PbGeBi2Te5 in P1
functional: LDA
remark: doubtful: the gap is so narrow that the bands may be inverted
harmonic average of the effective mass of holes over crystal directions: 0.195 m_0

fergusonite YNbO₄
functional: MACE-MPA-0 (machine-learned potential)
cell volume per atom: 12.9 A^3/atom
lab value: volume 12.22 Å³/atom (diffraction)

zirconium titanium nitride ZrTi₂N₃ in P3̄m1, trigonal, (101̄0) slab, t_film = 8.0 Å
functional: r2SCAN+rVV10
density of states within about 0.2 eV of the Fermi energy: 0.448 states/eV per atom

oP10-FeB₄, (010) slab, t_film = 7.9 Å
functional: GGA-PBE
remark: doubtful: it includes the strain energy of another functional's geometry
specific surface energy: 3.56 J/m^2